Computed values

With GGA-PBEsol, we obtain for Fe₆CN₂ in P3̄1m (at p = 20 GPa) (remark: doubtful) a cell parameter a of 4.506 angstrom. Calculations on Sr2RhCoSi2 in P-4m2 with r2SCAN meta-GGA yield a cell parameter a of 3.984 angstrom, a unit-cell edge length c of 9.070 angstrom, a density of 4.535 g/cm³ and a nearest-neighbor distance averaged over all atoms of 2.617 angstrom. With r2SCAN meta-GGA, we obtain for CaZrN2 in R-3m a cell parameter a of 3.310 angstrom, a unit-cell edge length c of 16.79 angstrom, a density of 4.982 g/cm³ and a nearest-neighbor distance averaged over all atoms of 2.316 angstrom. With HSE06+D3, we obtain for C10H22 in P-1 (at 2 GPa) a cell parameter a of 3.843 angstrom, a unit cell dimension b of 4.314 angstrom, a unit-cell edge length c of 13.07 angstrom, a density of 1.129 g/cm³, a nearest-neighbor distance averaged over all atoms of 1.092 angstrom and a shortest H nearest-neighbour distance of 1.089 angstrom. Experimentally, C10H22 (P-1) has a = 4.174, b = 4.724, c = 13.507 Å (150 K, on the paper's own axes). Calculations on GaAl4N2P3 in I-4m2 (-0.5% uniaxial strain along [001]) with HSE06 hybrid DFT yield a cell parameter a of 3.584 angstrom, a unit-cell edge length c of 24.42 angstrom, a density of 3.162 g/cm³, a nearest-neighbor distance averaged over all atoms of 2.119 angstrom, a shortest N nearest-neighbour distance of 2.000 angstrom and a distance from N to its farthest first-shell neighbor of 2.005 angstrom. Calculations on PuGe₂ in C2/c (+0.75% strain applied along the [001] axis) with GGA-PBEsol (remark: doubtful: the cells may differ in a second way, such as a distortion that only some of them made, so their differences needn't come from the stated change) yield a cell parameter a of 5.599 angstrom, a unit cell dimension b of 5.596 angstrom, a density of 10.53 g/cm³, a nearest-neighbor distance averaged over all atoms of 2.623 angstrom, a shortest Ge nearest-neighbour distance of 2.426 angstrom and a distance from Ge to its farthest first-shell neighbor of 2.517 angstrom. Experiment gives unstrained PuGe2 (ThSi2 type, I41/amd) a density of 10.98 g/cm³ (X-ray). With GGA-PBEsol, we obtain for TiNiSi-type CoMnSi (+1% (001) biaxial strain) a cell parameter a of 5.674 angstrom, a unit cell dimension b of 3.650 angstrom, a unit-cell edge length c of 6.754 angstrom, a density of 6.740 g/cm³, a nearest-neighbor distance averaged over all atoms of 2.315 angstrom and a shortest Si nearest-neighbour distance of 2.235 angstrom. Experiment gives CoMnSi (Pnma) a = 5.863, b = 3.689, c = 6.859 Å (polycrystal, 295 K, X-ray diffraction, on the paper's own axes). With r2SCAN+rVV10, we obtain for TiMo3Se2Te6 in P3m1 a cell parameter a of 3.532 angstrom, a unit-cell edge length c of 27.68 angstrom, a density of 6.991 g/cm³ and a nearest-neighbor distance averaged over all atoms of 2.671 angstrom. With GGA-PBEsol, we obtain for Pt2S3Te in P-1 (at 1 GPa) a cell parameter a of 6.074 angstrom, a unit cell dimension b of 6.235 angstrom, a unit-cell edge length c of 7.350 angstrom, a density of 8.832 g/cm³, a nearest-neighbor distance averaged over all atoms of 2.424 angstrom and a shortest Pt nearest-neighbour distance of 2.376 angstrom. With GGA-PBEsol, we obtain for AgF₂H in R3̄m (+1% (0001) biaxial strain) a cell parameter a of 3.729 angstrom, a unit-cell edge length c of 13.85 angstrom, a density of 4.385 g/cm³, a nearest-neighbor distance averaged over all atoms of 1.471 angstrom, a shortest Ag nearest-neighbour distance of 2.447 angstrom and a distance from Ag to its farthest first-shell neighbor of 2.447 angstrom. With r2SCAN meta-GGA, we obtain for GeSn₆C in R3m (at p = 8 GPa) a cell parameter a of 4.121 angstrom, a unit-cell edge length c of 42.32 angstrom, a density of 6.378 g/cm³, a nearest-neighbor distance averaged over all atoms of 2.493 angstrom, a shortest C nearest-neighbour distance of 2.134 angstrom and a distance from C to its farthest first-shell neighbor of 2.134 angstrom. Calculations on RbKCu2C4 in P-4m2 (at 4 GPa) with HSE06 hybrid DFT yield a cell parameter a of 4.885 angstrom, a unit-cell edge length c of 6.837 angstrom, a density of 3.050 g/cm³, a nearest-neighbor distance averaged over all atoms of 1.836 angstrom, a shortest Rb nearest-neighbour distance of 3.127 angstrom and a distance from Rb to its farthest first-shell neighbor of 3.127 angstrom.